HgCd2Se3 (space group P3m1) / PBEsol / bulk modulus 52 GPa
w-BN, Si replacing B, substituted fraction x = 1/18 / PBE+D3 / calculated largest energy gap near the Fermi level 4.635 eV / calculated highest occupied to lowest unoccupied eigenvalue gap 0.000 eV [lab value: undoped BN (h-BN, P63/mmc): band gap 6.1 eV]
(11-20) ZrSiC2 surface (space group P3m1), 8.3 Å thin film / PBEsol / calculated bandgap 0.0 eV
CuPt-ordered Ga2PAs (space group R3m), (11-20) surface, 7.8 Å film / HSE06@PBE / EA 3.8 eV
HfZr2Ti2N5 (space group I4/mmm) / PET-MAD-S 1.6 (machine-learned potential) / G_H 137.0 GPa / VRH-averaged elastic modulus E 341.5 GPa / single-crystal elastic constant C11 405.6 GPa / single-crystal elastic constant C12 191.8 GPa / single-crystal elastic constant C13 92.07 GPa / single-crystal elastic constant C33 459.8 GPa
Sn2ZnMgO6 (space group R3), neutral Zn interstitial, periodic cell with 40 atoms / PBEsol / calculated largest energy gap near the Fermi level 1.190 eV / calculated highest occupied to lowest unoccupied eigenvalue gap 0.677 eV
Pb4TeSe3 (space group Pm-3m) / LAK / energy relative to the composition-weighted average of PbTe and PbSe in their Fm-3m forms 28.55 meV atom⁻¹
ZnGeN2 (space group P21/c), (010) surface, 15.9 Å film / HSE06@PBE / ionization potential (IP) 6.9 eV
Ga3Al2P4As (space group Cm), (010) surface, 5.8 Å film / WC / EA 5.1 eV
MoSi3C4 (space group P3m1) / PBEsol / N(E) within ~0.2 eV of E_F 0.171 states/eV per atom / G_H 142.5 GPa / VRH-averaged elastic modulus E 352.8 GPa / single-crystal elastic constant C11 443.8 GPa / single-crystal elastic constant C12 135.1 GPa / single-crystal elastic constant C13 87.29 GPa
(010) AlIn2P3 surface (space group Imm2), 18.2 Å thin film / PBEsol / surface energy γ 0.7 J/m^2
(110) Ni3Pd2 surface (space group I4/mmm), 3.8 Å thin film / PBE / nearest-neighbor distance averaged over all atoms 2.412 Å / extent of the slab's atomic coordinates along the surface normal 1.978 Å / minimum nearest-neighbour distance 2.332 Å
SnZrS3Se (space group P3m1) / PBE0 / calculated largest energy gap near the Fermi level 2.157 eV / calculated highest occupied to lowest unoccupied eigenvalue gap 2.157 eV
AlYSc2O6 (space group Cm), neutral Al on the Sc site (site 2 of 2), 30-atom supercell, referenced to the pure elements / MACE-MPA-0+D3(BJ) (machine-learned potential) / formation enthalpy 1.5 eV
KCsSiF6 (space group F-43m) / SevenNet-l3i5 (machine-learned potential) / bulk modulus 15 GPa
rock-salt BaSe / PBE / a 6.658 Å / density 4.868 g/cm3 / nearest-neighbor distance averaged over all atoms 3.329 Å / mean interatomic distance between selenium and its 6 nearest neighbouring atoms 3.329 Å [lab value: a = 6.616 Å (rocksalt), density 5.02 g/cm³ (cubic, 298 K)]
InAlSc3YAs6 (space group Pmm2) / PBEsol / N(E) within ~0.4 eV of E_F 0.247 states/eV per atom
(100) CuNiCo2 surface (space group I4/mmm), 6.9 Å thin film / PBE / workfunction 4.7 eV
ordered In0.6Al0.4N (space group R3m), Ti replacing In (site 2 of 3), substituted fraction x = 1/12 / AM05 (remark: doubtful: it includes the strain energy of another functional's geometry) / ΔE_sub -2.6 eV
(100) VScB2 surface (space group Pmn2_1), 9.2 Å thin film / PBEsol / N(E) within ~0.2 eV of E_F 0.562 states/eV per atom
GaCu2AlO4 (space group P-3m1), In replacing Ga, substituted fraction x = 1/4 / PBEsol / calculated largest energy gap near the Fermi level 1.196 eV / calculated highest occupied to lowest unoccupied eigenvalue gap 1.196 eV [lab value: undoped CuAl0.5Ga0.5O2 (alloy, R-3m): band gap 2.84 eV (optical absorption)]
tetragonal SrSnO3 (space group I4/mcm) / r²SCAN / calculated bandgap 2.2 eV [lab value: SrSnO3 (Pnma): band gap 3.93 eV]
ordered Hf0.5Zr0.5C (space group P4/mmm) / PBE+rVV10L / average volume per atom 13 Å^3/atom
Yb4SO3 (space group Pm-3m) / WC (remark: doubtful: it includes the strain energy of another functional's geometry) / energy relative to the composition-weighted average of YbO and YbS in their Fm-3m forms 200.7 meV atom⁻¹
ZnMgSi2O6 (space group R3) / PBE / average volume per atom 9 Å^3/atom
(11-20) TaAgO3 surface (space group R-3c), 8.2 Å thin film / PBEsol / ionization potential (IP) 5.9 eV
(100) NiPtCo surface (space group Imm2), 6.6 Å thin film / PBE / workfunction 4.6 eV
Sr2Sc2CAs2 (space group P-6m2), N substituting for C, 1 in 4 / PBEsol / N(E) within ~0.4 eV of E_F 0.379 states/eV per atom
(110) cubic GaP surface, 13.5 Å thin film / HSE06@PBE / calculated bandgap 1.6 eV [lab value: bulk GaP (F-43m): band gap 2.26 eV (approximate)]
(100) rutile TiO2 surface, 9.2 Å thin film / rSCAN (remark: doubtful: it includes the strain energy of another functional's geometry) / surface energy γ 1.0 J/m^2 [lab value: TiO2 (rutile, P42/mnm): mean surface energy 2.2 J/m² (anhydrous surface)]
Sn2GeSTe2 (space group P3m1), (11-20) surface, 8.4 Å film / PBE / ionization potential (IP) 4.6 eV
HgPbSTe (space group R3m), neutral Pb on the Hg site, periodic cell with 32 atoms / r²SCAN / average nearest-neighbor outward relaxation at the defect site 0.120 Å / largest displacement of a host atom 0.299 Å